Computed values

formula; symmetry; system; experiment; theory; remark; result
W₂NiCoAs₄; P-3m1; in the CoNiW₂P₄ lattice; -; PBEsol+DMFT; -; "largest screened d-shell local moment in the paramagnetic phase 0.065 Bohr magnetons; max. d-shell μ_inst 1.283 Bohr magnetons; mass enhancement m*/m 1.104"
InPt₂Zn; Pmm2; ε_biax = +1% in the (010) plane, all other strains zero; -; HSE06; without LO-TO splitting; highest phonon wavenumber at q = 0 (without LO–TO splitting) 183 cm^-1
Li5PS; P4/mmm; -; -; r2SCAN; -; average electron effective mass 0.49 mₑ
Mg2Ge2PBi3; C2; -; -; r2SCAN; -; "lattice constant a 13.37 Å; unit cell dimension b 6.518 Å; cell parameter along the c axis 6.270 Å; calculated density 5.753 g/cm³; average nearest-neighbour interatomic distance 2.552 Å; lattice parameter β (conventional cell) 115.8 degrees"
ZrTiSb2O; C2/m; -; -; HSE06; -; calculated band gap 0.00 eV
D03 YMg₃; -; -; -; r2SCAN; -; "polycrystalline longitudinal sound velocity 5.470 km s⁻¹; aggregate shear-wave velocity VS 3.277 km s⁻¹; Debye temperature from elastic wave velocities 372.5 K"
KCoO2; P4/nmm; -; -; PET-OMat-S (machine-learned potential); not the ground state; lowest optical phonon frequency at Γ (imaginary shown as negative) 110.9 cm^-1
BeO; P6₃/m; -; BeO (P63mc): bulk modulus = 212 GPa; r2SCAN; -; bulk modulus 179 GPa
BiSnCu; F-43m; -; -; GAM; -; mean atomic volume 26.3 Å³ per atom
RhAsS; P2₁3; -; -; r2SCAN; without LO-TO splitting; highest phonon wavenumber at q = 0 (without LO–TO splitting) 384 cm^-1
ZnRhMg; Amm2; (100) in-plane biaxial strain of +3%; -; LDA; -; density of states within about 0.2 eV of the Fermi energy 0.265 states/eV per atom
GaAu₂MgCa; I-4m2; -; -; r2SCAN; -; ρ0 × λ (∥ c) 13.84 10⁻¹⁶ Ω m²
HgMg3STe3; P3m1; -; -; MS-B86bl; -; mean atomic volume 31.9 Å³ per atom
InTiHf₂C; P4/mmm; -; -; PBEsol; -; ΔEf -0.56 eV/atom
AlGaScN₃; Imm2; (001) in-plane biaxial strain of -2%; -; B1WC; -; calculated band gap 2.65 eV
In₂STe₂; I4₁md; -; -; r2SCAN; -; mean atomic volume 41.1 Å³ per atom